DFT results

Crystal & Space group & Case & Theory & Remark & Result & observed \\
\hline
CaZn3Cu2 & P6/mmm & - & PET-MAD-S 1.6 (machine-learned potential) & - & bulk modulus B$_{0}$ 76 GPa & - \\
In2Al2S5O & C2 & - & MACE-MPA-0 (machine-learned potential) & - & average volume per atom 18 Å³ per atom & - \\
CeHf3O8 & Pm-3m & - & DFT-PBE & doubtful: the cell and its end members may not have kept one structure & ΔE$_{mix}$ vs. Fm$\bar{3}$m CeO$_{2}$ and Fm$\bar{3}$m HfO$_{2}$ 45.87 meV per atom & - \\
Hf$_{3}$Ge$_{2}$ (hafnium germanide) & P4/mbm & (100) surface, 10.8 Å slab & DFT-PBE & - & electron work function 3.9 eV & - \\
ZrNbO$_{4}$ (zirconium niobium oxide) & P$\bar{4}$m2 & - & AM05 & doubtful & mean density of states in a window of roughly ±0.4 eV centred on E$_{F}$ 0.483 states/eV per atom & - \\
CoSO & P3m1 & neutral S monovacancy (V$_{\mathrm{S}}$), 27-atom cell, chemical potentials of the pure elements & rev-vdW-DF2 & - & defect formation enthalpy ΔH$_{f}$ 0.8 eV & - \\
ferroelectric orthorhombic zirconia & - & - & DFT-r2SCAN & - & a 5.285 Å; unit-cell edge length b 5.072 Å; lattice constant c 5.098 Å & a = 5.26, b = 5.068, c = 5.077 Å (diffraction, on the paper's own axes) \\
ZrN (zirconium nitride) & P6$_{3}$/mmc & (10$\bar{1}$0) surface, 8.2 Å slab & DFT-PBEsol & doubtful: it includes the strain energy of another functional's geometry & γ$_{surf}$ 2.4 J m-2 & - \\
MnFeSSe & Pmm2 & freestanding sheet, number of layers: 1 & vdW-DF-cx & doubtful & mean density of states in a window of roughly ±0.2 eV centred on E$_{F}$ 0.989 states/eV per atom; spin polarization P close to the Fermi level -57.06 %; largest atomic spin magnetic moment 1.252 μ_B & - \\
VO$_{2}$ (vanadium dioxide) & - & (100)-oriented film, ≈9-Å-thick layer & DFT-PBE & - & a 2.842 Å; unit-cell edge length b 4.584 Å; average nearest-neighbour interatomic distance 1.846 Å; thickness between the outermost atoms 8.895 Å & - \\
ScSbSeTe2 & R3m & sheet, 3 layers & vdW-DF-C09 & - & energy of cleavage 0.8 J m-2 & - \\
NbWSi4 & P-1 & - & DFT-PBEsol & - & bulk modulus B$_{0}$ 206 GPa & - \\
Bi$_{2}$O$_{2}$Se (bismuth oxyselenide) & I4/mmm & neutral O monovacancy (V$_{\mathrm{O}}$), 25-atom cell, chemical potentials of the pure elements & PBEsol+D3 & doubtful: it includes the strain energy of another functional's geometry & defect formation enthalpy ΔH$_{f}$ 3.3 eV & - \\
WReS$_{2}$Te$_{2}$ & Pm & - & r2SCAN+rVV10 & - & mean density of states in a window of roughly ±0.2 eV centred on E$_{F}$ 0.412 states/eV per atom & - \\
jacutingaite Pt$_{2}$HgSe$_{3}$ & - & neutral Se monovacancy (V$_{\mathrm{Se}}$), 36-atom cell, chemical potentials of the pure elements & DFT (LDA) & - & defect formation enthalpy ΔH$_{f}$ 2.9 eV & - \\
AlB$_{7}$N$_{8}$ & Cm & neutral B monovacancy (V$_{\mathrm{B}}$) (site 3 of 7), 48-atom host supercell & DFT-PBE & - & average outward movement of the atoms coordinating the defect site 0.189 Å; maximum atomic displacement in the host lattice 0.249 Å & - \\
Hf$_{3}$Sb (hafnium antimonide) & P6$_{3}$/mmc & - & DFT-PBE & - & lowest q = 0 optical phonon frequency ν$_{opt}$ (minus sign if imaginary) 18.59 1/cm & - \\
MgZn$_{2}$SeTe$_{2}$ & Imm2 & (100) surface, 4.3 Å slab & DFT-PBEsol & - & ionization potential 5.6 eV & - \\
ordered In$_{0.5}$Ga$_{0.5}$Bi & P$\bar{4}$m2 & (001) surface, 9.6 Å slab & WC & doubtful: it includes the strain energy of another functional's geometry & γ$_{surf}$ 0.3 J m-2 & - \\
NbW$_{3}$S$_{8}$ (niobium tungsten sulfide) & P$\bar{6}$m2 & Se-on-S substitution (Se$_{\mathrm{S}}$) (site 3 of 4), 1/24 substitution & PBE+D3(BJ) & doubtful & mean density of states in a window of roughly ±0.4 eV centred on E$_{F}$ 0.188 states/eV per atom & - \\
wurtzite boron nitride & - & (10$\bar{1}$0) surface, 6.6 Å slab & DFT (LDA) & doubtful: it includes the strain energy of another functional's geometry & γ$_{surf}$ 0.7 J m-2 & - \\
WGeSi & I4mm & (100) surface, 4.9 Å slab & DFT-PBEsol & - & average nearest-neighbour interatomic distance 2.510 Å; height difference between the highest and lowest nuclei in the film 3.571 Å; shortest interatomic distance 2.414 Å & - \\
In4Se3S & P3m1 & - & DFT (LDA) & - & calculated largest gap near E$_{F}$ 0.297 eV; calculated energy of the lowest unoccupied state relative to the highest occupied state 0.297 eV & - \\
ordered Mg$_{0.25}$Zn$_{0.75}$S & Pmm2 & P-on-S substitution (P$_{\mathrm{S}}$) (next to 2 Mg and 2 Zn), doped with 25% phosphorus and biaxially strained by +3% in the (001) plane & DFT-r2SCAN & - & calculated energy of the lowest unoccupied state relative to the highest occupied state 0.000 eV & - \\
neighborite (sodium magnesium fluoride) & - & neutral F monovacancy (V$_{\mathrm{F}}$) (4-fold site), 40-atom host supercell & DFT-PBEsol & - & total spin moment per cell 1 μ_B; largest atomic spin magnetic moment 0.018 μ_B & - \\
Ba$_{2}$HfZrO$_{6}$ (barium hafnium zirconium oxide) & P4/mmm & neutral Hf-on-Ba antisite (Hf$_{\mathrm{Ba}}$), 30-atom host supercell & DFT-HSE06 & doubtful: the moment doesn't fit the electron count, so bands are partly filled on this k-mesh & calculated largest gap near E$_{F}$ 2.913 eV; calculated energy of the lowest unoccupied state relative to the highest occupied state 0.000 eV; total spin moment per cell 1 μ_B; largest atomic spin magnetic moment 0.524 μ_B & - \\
BiSbTe3 & P2/m & sheet, 1 layer & optB88-vdW & - & electron affinity 4.3 eV & - \\
hexagonal GST & P$\bar{3}$m1 & Si-on-Sb substitution (Si$_{\mathrm{Sb}}$), 1/8 substitution & rVV10 & doubtful & ΔE$_{sub}$ 0.6 eV & - \\
BaSrNBr & R3m & C-on-N substitution (C$_{\mathrm{N}}$), 1/7 substitution & DFT-PBEsol & - & a 4.007 Å; lattice constant c 22.71 Å; average distance from the dopant site to its 6 nearest neighbors 2.776 Å; change in average atomic volume 1.358 % & - \\
intermetallic LiMgPdHg & F$\bar{4}$3m & (110) surface, 6.9 Å slab & DFT-PBEsol & doubtful: it includes the strain energy of another functional's geometry & γ$_{surf}$ 1.0 J m-2 & - \\
Ti$_{2}$PtNiSi$_{2}$ (titanium platinum nickel silicide) & Pmn2$_{1}$ & neutral Pt monovacancy (V$_{\mathrm{Pt}}$), 24-atom cell, chemical potentials of the pure elements & DFT-PBE & doubtful: it includes the strain energy of another functional's geometry & defect formation enthalpy ΔH$_{f}$ 2.4 eV & - \\
chalcopyrite copper indium diselenide & - & Si-on-In substitution (Si$_{\mathrm{In}}$), 1/8 substitution & DFT-r2SCAN & - & ΔE$_{sub}$ 2.0 eV & - \\